Task: estimate the PBE+U result for Be3Mn5Co4O16 [C2, monoclinic].
Answer: net magnetization 0.18 μ_B/atom

Task: estimate the DFT-PBE result for Ru2CoNiSi8 [C2/m, monoclinic] (+1% (001) biaxial strain).
Answer: cell length a 14.21 Å, b 3.883 Å, c 6.302 Å, theoretical density 5.300 g/cc, ⟨d_NN⟩ 2.342 Å and minimum first-shell distance around Si 2.213 Å

Task: estimate the SevenNet-l3i5 (machine-learned potential) result for In2GaYN4 [I-4, tetragonal].
Answer: ΔE_f -0.41 eV atom⁻¹

Task: estimate the DFT-PBEsol result for SnGe [R3m, rhombohedral].
Answer: average volume per atom 28.7 Å³ per atom

Task: estimate the HSE06@PBE result for InF3 [Pm-3m] (-2.4% biaxial strain in the (001) plane).
Answer: theoretical band-gap energy 6.22 eV
When unstrained InF3 (R-3c) is measured, the band gap is 8.2 eV.

Q: What does DFT-PBEsol give for Sn5C3Ge2 [P3m1, trigonal]?
A: The theoretical density is 6.370 g/cc, the ⟨d_NN⟩ is 2.356 Å, the cell length a is 3.545 Å, the c is 18.55 Å and the mean first-shell distance ⟨R⟩ for the Sn site is 2.371 Å.

Task: estimate the MACE-MPA-0 (machine-learned potential) result for CoNi5Al6 [P2/m] (-2.4% biaxial strain in the (001) plane).
Answer: average volume per atom 11.7 Å³ per atom

Task: estimate the DFT-PBE result for AgCl [P6_3mc, hexagonal].
Answer: average volume per atom 27.7 Å³ per atom
In experiments on AgCl (Fm-3m), the volume is 21.33 Å³/atom (diffraction).

Task: estimate the PBE0@PBE result for WO3 [P4/nmm].
Answer: theoretical minimum direct band gap 2.830 eV
Experimentally, WO3 (P21/c) has a smallest direct gap of 3.5 eV (direct optical gap, photoelectrochemical).

Q: What does EAM (force field) give for Fe2Co3Pt3 [P4mm, tetragonal]?
A: The G_Hill is 53.92 GPa, the VRH Young's modulus is 148.1 GPa, the elastic modulus C11 is 288.8 GPa, the elastic modulus C12 is 167.7 GPa, the elastic modulus C13 is 185.7 GPa and the elastic modulus C33 is 184.8 GPa.

Q: What does DFT-PBEsol give for Ga4AlSb5 [I-4, tetragonal] (remark: doubtful)?
A: The theoretical density is 5.286 g/cc.

Q: What does rSCAN give for hcp Rh [P6_3/mmc, hexagonal]?
A: The average volume per atom is 13.9 Å³ per atom.
In experiments on Rh (Fm-3m), the volume is 13.75 Å³/atom (diffraction).

Task: estimate the DFT-r2SCAN result for Fe5Pt3Ni4 [Pm, monoclinic].
Answer: DOS within ~0.4 eV of E_F 0.682 states/eV per atom, spin polarisation in the vicinity of the Fermi level -57.03 % and largest single-site spin moment (m_max) 3.177 μ_B

Q: What does DFT-r2SCAN give for Co2FeSi [Fm-3m]?
A: The net magnetization is 1.50 μ_B/atom.
In the lab, it shows a saturation moment per atom of 1.5 μB (L2_1, 5 K, bulk, prepared at 1000 C).

Q: What does PET-OMat-S+D3(BJ) (machine-learned potential) give for t-HfO2?
A: The average volume per atom is 11.0 Å³ per atom.
Measurements on HfO2 (P21/c) find a volume of 11.53 Å³/atom (diffraction).

Task: estimate the DFT-PBE result for Na6SbBi [P-6m2].
Answer: lowest zone-centre optic mode frequency (negative when imaginary) 37.45 cm⁻¹

Q: What does HSE06@PBE give for InNbO4 [P-4m2, tetragonal]?
A: The theoretical minimum direct band gap is 4.378 eV.

Q: What does revPBE+D3(BJ) give for SnGe3 [P3m1, trigonal]?
A: The average volume per atom is 26.0 Å³ per atom.

Q: What does PW91 give for Ru2Co3Ni3 [P-4m2] (on the lattice of Fe2Co3Ni3)?
A: The DOS within ~0.2 eV of E_F is 1.462 states/eV per atom, the spin polarisation in the vicinity of the Fermi level is -7.25 % and the largest single-site spin moment (m_max) is 1.080 μ_B.

Q: What does DFT-r2SCAN give for GeSb2Se2Te2 [Imm2, orthorhombic] (at 1 GPa)?
A: The average volume per atom is 29.3 Å³ per atom.

Task: estimate the GW (G0W0@PBE) result for In3GaSe2S2 [P3m1, trigonal] (at 6 GPa).
Answer: theoretical band-gap energy 1.48 eV

Task: estimate the PET-OMat-S (machine-learned potential) result for GeHf5N8 [I-4, tetragonal] (-0.75% (001) biaxial strain).
Answer: average volume per atom 14.7 Å³ per atom

Task: estimate the DFT-PBE result for G-phase Zr6Co16Ge7.
Answer: largest single-site spin moment (m_max) 0.000 μ_B

Task: estimate the SevenNet-l3i5 (machine-learned potential) result for Co3Ni3Sb2 [P4mm, tetragonal] (+1% strain along [100], no Poisson relaxation).
Answer: elastic strain energy 0.942 meV atom⁻¹ and stress along the uniaxial loading direction (positive for tension) 2.322 GPa

Q: What does DFT-r2SCAN give for CuTiSn [P6_3mc, hexagonal] (remark: doubtful)?
A: The DOS within ~0.2 eV of E_F is 0.474 states/eV per atom.

Task: estimate the PET-OMat-S (machine-learned potential) result for FeV4TaO12 [Cmmm] (remark: not the ground state; without LO-TO splitting).
Answer: highest phonon wavenumber at q = 0 (without LO–TO splitting) 824 cm⁻¹

Q: What does rev-vdW-DF2 give for Ga2NCl [P-6m2, hexagonal] (at 8 GPa)?
A: The cell length a is 3.178 Å, the c is 15.23 Å, the theoretical density is 4.710 g/cc, the ⟨d_NN⟩ is 2.199 Å, the minimum first-shell distance around Cl is 2.560 Å and the maximum distance from Cl to its first-shell neighbors is 2.560 Å.

Q: What does BLYP give for WPtPd2Si4 [Pm, monoclinic]?
A: The ΔE_f is -0.26 eV atom⁻¹.

Q: What does rigid-ion Morse (force field) give for Zr2GeSiO8 [I-4] (+3% biaxial strain in the (110) plane, other dimensions held)?
A: The elastic strain energy is 29.48 meV atom⁻¹ and the ⟨σ_∥⟩ (tension positive) is 13.88 GPa.

Q: What does DFT-PBE give for As2SiO5 [Cmc2_1, orthorhombic]?
A: The average volume per atom is 14.1 Å³ per atom.

Q: What does DFT-PBEsol give for WMo3N4 [P6_3mc, hexagonal]?
A: The elastic modulus C33 is 800.2 GPa, the elastic modulus C44 is 300.7 GPa, the isotropic Poisson ratio (VRH) is 0.247, the polycrystalline P-wave velocity is 7.820 km s⁻¹, the polycrystalline transverse sound velocity is 4.533 km s⁻¹ and the Debye temperature from elastic constants is 698.7 K.

Task: estimate the DFT-PBE result for a sheet of MoPtS2Te2.
Answer: DOS within ~0.2 eV of E_F 0.733 states/eV per atom